Computed values

Within DFT (r2SCAN), interstitial F (Fᵢ) in A15 Nb₃Te is found to have a single-atom fluorine binding energy in the host of 1.40 eV, a relaxation volume of one F interstitial of 15.8 Å³ and a change in total magnetization of the cell upon insertion of one F atom of 0.00 μ_B.

CuPrS₂ in #14 was studied in r²SCAN+rVV10, without spin-orbit coupling, over all directions, where its electron effective mass m* equals 0.48 mₑ.

Within DFT (r2SCAN), Au₃Sr₇ in #186 is found to have a mean atomic volume of 39 Å3/atom. Experimentally, Au3Sr7 (P63mc) has a volume of 38.00 Å³/atom (diffraction).

Na3PtIn3O8 in R-3m was studied in DFT (r2SCAN), where its magnetic moment equals 0.0 Bohr magnetons per atom.

FeNi₄ in #65 was studied in DFT (r2SCAN), where its mean atomic volume equals 11 Å3/atom.

Within DFT (r2SCAN), AuO₂Y in #166 is found to have a formation enthalpy of -2.4 eV per atom.

Ca₂O₆TiW in #14 was studied in r²SCAN+U, where its formation enthalpy equals -3.0 eV per atom.

BeCd₄Te₅ in #82 was studied in G0W0 from r²SCAN, where its theoretical G0W0 band gap equals 2.22 eV.